We ran MACE-MPA-0 (machine-learned potential) on a neutral Ga vacancy in ScGaAl₂P₄ (scandium gallium aluminum phosphide) (P4/mmm, #123) (under +3% of biaxial strain in the (001) plane, 32-atom cell, from the pure elements) and found that its defect formation energy is 2.00 eV.

We ran HSE06@PBE on a (110) film of NaLaO2 (about 8 Å thick) and found that its calculated band gap is 2.99 eV.

We ran DFT (PBEsol) on Pb₂SeSO₆ (Pm, #6) and found that its volume is 15.0 Å³/atom.

When the (001) surface of AgCu (P4/nmm) (7.2 Å film) is calculated with r2SCAN meta-GGA, the surface energy is 1.00 J/m2.

When P substituting for S (next to 3 Mo) in SnMoS4 (P-6m2) (1 in 16) is calculated with PBE+D3(BJ), the lattice constant a is 3.378 Å, the lattice constant c is 11.59 Å, the mean distance from the doped site to its 3 nearest neighbours is 2.464 Å and the change in volume per atom is -1.641 %.

We ran PBE+D3 on the (10-10) surface plane of β-Sn₃N₄ (P6₃/m, #176) (7.6 Å film) and found that its surface energy is 1.26 J/m2.

We ran PBE0@PBE on a (110) film of GaSb (about 11 Å thick, with P for the outermost Sb) and found that its ionization energy is 5.40 eV.

We ran PBE+D3(BJ) on Li3PSeS3 (Cm) (remark: doubtful: it includes the strain energy of another functional's geometry) and found that its energy of formation is -0.96 eV/atom.

When a sheet of ScFeCl6 (R3) (1 layer) is calculated with LAK, the largest spin moment on one atom is 4.057 μB.

We ran PET-OMat-S (machine-learned potential) on a neutral In-on-P antisite (site 2 of 4) in In3GaP4 (R3m) (32-atom cell, from the pure elements) and found that its defect formation energy is 2.07 eV.

When Ta₄AsP₃ (C2, #5) is calculated with PET-OMAD-S (machine-learned potential), the shear modulus (Hill average) is 104.4 GPa, the Young's modulus (Hill average) is 266.2 GPa, the highest zone-centre vibration of the computed cell is 403.1 cm⁻¹, the energy of mixing from TaAs and TaP in the I41md structure is 9.409 meV/atom, the Poisson's ratio (Hill average) is 0.275 and the longitudinal speed of sound in a polycrystal is 5.370 km/s.

We ran rev-vdW-DF2 on VOCl (Pmmn, #59) and found that its lattice constant a is 3.324 Å, its lattice constant b is 3.761 Å, its lattice constant c is 7.768 Å, its density is 3.502 g/cm³, its mean distance to the nearest neighbour is 2.083 Å and its mean spacing of the layers is 7.768 Å. Experiment gives it a = 3.3, b = 3.78, c = 7.91 Å (diffraction, on the paper's own axes) and a density of 3.44 g/cm³ (FeOCl type, 293 K, pycnometry).